Simulation summary

When cristobalite-like GeSe2 (I-42d) is calculated with PBEsol, the unit cell dimension a is 5.787 Å, the unit-cell edge length c is 9.611 Å, the density ρ is 4.758 g cm⁻³, the ⟨dNN⟩ is 2.377 Å, the shortest Ge–neighbor distance in the first coordination shell is 2.377 Å and the maximum first-shell bond length around germanium is 2.377 Å. Experimentally, it has a = 5.731, c = 9.691 Å (powder X-ray diffraction). Experimentally, GeSe2 (amorphous) has a density of 4.16 g/cm³ (293 K).
We ran PBE on CaTi₂O₄ (Cmcm) (+0.8% uniaxial strain along [010]) and found that its unit cell dimension a is 3.065 Å, its b-axis lattice constant is 9.889 Å, its unit-cell edge length c is 10.11 Å, its density ρ is 4.331 g cm⁻³, its ⟨dNN⟩ is 2.061 Å and its shortest Ti–neighbor distance in the first coordination shell is 1.973 Å. Measurements on CaTi2O4 (Cmcm) find a = 3.136, b = 9.727, c = 9.976 Å (diffraction, on the paper's own axes).
We ran PBE+D3(BJ) on W₂S₃Te (P3m1) (-3.6% uniaxial strain along [1-100]) and found that its unit cell dimension a is 3.153 Å, its unit-cell edge length c is 12.58 Å, its density ρ is 8.872 g cm⁻³, its ⟨dNN⟩ is 2.440 Å, its shortest W–neighbor distance in the first coordination shell is 2.382 Å and its maximum first-shell bond length around tungsten is 2.714 Å.
When RuPtCu₂Al₈ (C2) (+0.5% biaxial strain in the (001) plane) is calculated with PBE, the unit cell dimension a is 7.980 Å, the b-axis lattice constant is 6.075 Å, the unit-cell edge length c is 7.850 Å, the density ρ is 5.681 g cm⁻³, the ⟨dNN⟩ is 2.556 Å and the shortest Cu–neighbor distance in the first coordination shell is 2.514 Å.
When InGaS₃ (C2/m) is calculated with r²SCAN, the unit cell dimension a is 15.62 Å, the b-axis lattice constant is 3.819 Å, the unit-cell edge length c is 7.405 Å, the density ρ is 4.340 g cm⁻³, the ⟨dNN⟩ is 2.429 Å and the conventional unit-cell parameter β is 103.4 °.
When α-cristobalite silicon dioxide (P4₁2₁2) is calculated with PBEsol, the unit cell dimension a is 5.046 Å, the unit-cell edge length c is 7.036 Å, the density ρ is 2.228 g cm⁻³, the ⟨dNN⟩ is 1.620 Å, the shortest Si–neighbor distance in the first coordination shell is 1.620 Å and the maximum first-shell bond length around silicon is 1.620 Å. As measured, it has a = 4.98, c = 6.95 Å (α-cristobalite) and a density of 2.3 g/cm³ (cristobalite, listed as specific gravity).
We ran PBE on CuPt-ordered In₂PAs and found that its unit cell dimension a is 4.284 Å, its unit-cell edge length c is 21.00 Å, its density ρ is 5.008 g cm⁻³, its ⟨dNN⟩ is 2.602 Å, its shortest P–neighbor distance in the first coordination shell is 2.579 Å and its maximum first-shell bond length around phosphorus is 2.605 Å.
When TaMoN₂ (R3̄m) is calculated with PBE, the unit cell dimension a is 3.148 Å, the unit-cell edge length c is 14.71 Å, the density ρ is 12.03 g cm⁻³ and the ⟨dNN⟩ is 2.183 Å.